Computed values

When rhombohedral Rh2H3 [R3m] is calculated with DFT (r2SCAN), the E_f is 0.04 eV per atom.
When triclinic KBa2NbS4F2 [P-1] is calculated with r2SCAN+rVV10, the atomic volume is 27.1 A^3/atom.
When orthorhombic CsPSe3 [Pbcm] is calculated with r2SCAN+rVV10, the E_f is -0.60 eV per atom.
When pyrochlore Nd2Zr2O7 is calculated with DFT (r2SCAN), the E_f is -3.75 eV per atom. Experimentally, Nd2Zr2O7 (Fd-3m) has a formation enthalpy of -967.24 kcal/mol (298 K).
When CaBeGe [P4/nmm] is calculated with r2SCAN, from the optical spectrum, the ω_p,intra is 1.98 eV.
We ran r2SCAN+rVV10 on rhombohedral CdInAsS [R3m] and found that its E_f is -0.55 eV per atom.
When monoclinic SnP2S7 [C2] is calculated with r2SCAN+rVV10, the E_f is -0.30 eV per atom.
When hexagonal Hf2Zr3Ir3S [P6_3/mcm] is calculated with DFT (r2SCAN), the computed energy band gap is 0.00 eV.
When hexagonal Na3NbO4 [P6_3mc] is calculated with DFT (r2SCAN), the E_f is -2.39 eV per atom.
We ran DFT (r2SCAN) on monoclinic SrSb2SeF [C2/m] and found that its width of the photon-energy interval showing hyperbolic behaviour is 1.21 eV, its C* value in CIELAB colour space is 8, its CIELAB L* is 79, its a* is -1, its CIE 1976 colour parameter b* is 8 and its solar absorptivity of a planar surface is 44 %.
We ran DFT (r2SCAN) on Ti3Te [Pm-3m] and found that its E_f is -0.33 eV per atom.
When orthorhombic InSBr [Pmmn] is calculated with r2SCAN+rVV10, the DOS effective mass of electrons m_de is 0.72 mₑ, the electron effective mass in the lightest direction is 0.32 mₑ, the largest principal value of the conduction-band effective mass tensor is 0.98 mₑ, the CB to CB+1 separation ΔE at the CBM k-point is 0.06 eV, the valence-band DOS effective mass is 2.24 mₑ and the hole effective mass in the lightest direction is 0.40 mₑ.
When rhombohedral RbTlO2 [R-3m] is calculated with r2SCAN+rVV10, the E_f is -1.19 eV per atom.
We ran hybrid DFT (HSE06) on monoclinic ZnSe2O4 [P2_1/c] and found that its computed energy band gap is 2.02 eV.
We ran DFT (r2SCAN) on tetragonal Li2CaBi2 [I4/mmm] and found that its mass per unit volume is 6.05 g cm⁻³, its formation energy with respect to competing phases is 70 meV atom⁻¹, its cohesive energy (E_coh) is 2.64 eV per atom and its density of states at the Fermi level is 0.26 per eV per atom.
When SrHf2N3 [P-3m1] is calculated with r2SCAN+rVV10, the E_f is -1.81 eV per atom.
We ran r2SCAN+rVV10 on hexagonal La2O2S and found that its highest zone-centre vibrational wavenumber excluding the longitudinal-optical (LO) shift is 411 cm^-1, its Raman shift of the strongest line from 120 to 400 cm⁻¹ is 350 cm^-1, its scattering efficiency S of the strongest band at Raman shifts from 120 to 400 cm⁻¹ is 274.7 10⁻⁹ per cm and steradian, its Raman efficiency summed over all non-longitudinal modes between 120 and 400 cm⁻¹ is 467.5 10⁻⁹ per cm and steradian and its area of the most intense Raman band in the 120–400 cm⁻¹ range as a percentage of the full-spectrum area is 51 %.
We ran r2SCAN, of the electrons alone, at long wavelengths on CuAl11O17 [P63/mmc] and found that its refraction index is 1.702 and its birefringence Δn is 0.012.
When Ba2MgMoO6 [Fm-3m] is calculated with DFT (r2SCAN), the net magnetic moment μ is 0.00 μ_B/atom.
When orthorhombic Ca2SnO4 [Pbam] is calculated with DFT (r2SCAN), the DOS effective mass of electrons m_de is 0.394 mₑ, the electron effective mass in the lightest direction is 0.328 mₑ, the largest principal value of the conduction-band effective mass tensor is 0.464 mₑ, the CB to CB+1 separation ΔE at the CBM k-point is 1.55 eV, the valence-band DOS effective mass is 7.238 mₑ and the hole effective mass in the lightest direction is 2.162 mₑ.
We ran linear response in PBEsol on Ba2AgAu [Amm2] and found that its λ is 0.30.
When hexagonal TiH2 [P6_3mc] is calculated with DFT (r2SCAN), the net magnetic moment μ is 0.00 μ_B/atom.
We ran DFT (r2SCAN) on monoclinic Cd5Zr2S4Cl10 [P2] and found that its effective mass of electrons is 0.38 mₑ.
We ran DFT (PBEsol) on rhombohedral Li3PdGa [R3m] and found that its E_f is -0.43 eV per atom.
When tetragonal Ba5TlGe2 [I4/mcm] is calculated with DFT (r2SCAN), the E_f is -0.59 eV per atom.
When gamma-TeO2 [P2_12_12_1] is calculated with r2SCAN+rVV10, the atomic volume is 15.9 A^3/atom. In experiments on it, the volume is 15.23 Å³/atom (diffraction).
We ran DFT (r2SCAN) on cubic YIr [P2_13] (NSP calculation) and found that its atomic volume is 20.8 A^3/atom. In experiments on YIr (Pm-3m), the volume is 19.65 Å³/atom (diffraction).
We ran DFT (PBEsol) on tetragonal BaAgO2 [P4/mmm] and found that its atomic volume is 16.3 A^3/atom.
When hexagonal LiCuGa [P6_3/mmc] is calculated with DFT (PBEsol), the atomic volume is 13.3 A^3/atom.
We ran r2SCAN+rVV10, for the best-conducting or the mean polarisation on orthorhombic CaTaO3 [Cmcm] and found that its photon energy for an interband contribution of 1 to the imaginary permittivity (light polarized along the best-conducting direction or polarization-averaged) is 0.32 eV and its energy of the first plasmon for the polarisation of highest conductivity or averaged over polarisations is 2.58 eV.
When hexagonal Zr6IrIn2 [P-62m] is calculated with DFT (r2SCAN), the atomic volume is 22.2 A^3/atom.
We ran DFT (r2SCAN) on orthorhombic LiLaGe2 [Pnma] and found that its atomic volume is 21.7 A^3/atom. Measurements on LiLaGe2 (Pnma) find a volume of 21.35 Å³/atom (200 K, diffraction).